First-principles data

formula, space group, functional, remark, result, measured
AsNiP, No. 9, "HSE06, on the structure from r2SCAN+rVV10", -, high-frequency dielectric constant (HSE06) 16.33, -
Na4O3, No. 10, r2SCAN meta-GGA, -, ε_elec from r2SCAN 2.62, -
lithium zinc selenide (Li2ZnSe2), No. 156, DD-r2SCANH with spin-orbit coupling, -, computed band-gap energy 3.01 eV, -
intermetallic CaNi, No. 166, r2SCAN meta-GGA, the magnetic order is undecided, highest magnetic moment on any atom 0.17 μB; spontaneous magnetization 0.03 T; absolute spin polarisation at the Fermi level 29 %; min(E_non-FM) − EFM -0.1 meV per magnetic atom, -
intermetallic ZrNi2Zn, No. 225, r2SCAN meta-GGA, -, calculated density 8.22 g/cm3; cohesive energy Ec 4.51 eV per atom; DOS at EF 0.65 per eV per atom, -
NNaO2W, No. 19, r2SCAN+rVV10, -, mean atomic volume 11.5 Å3/atom, -
stannite Cu2ZnGeS4, I-42m, r2SCAN meta-GGA, -, conduction-band effective mass 0.20 m_0, -
columbite-type MgNb2O6, -, HSE06 hybrid DFT, -, formation energy from the elements -2.83 eV per atom, "formation enthalpy = -2576 kJ/mol (powder, DSC heat of reaction of MgO with Nb2O5)"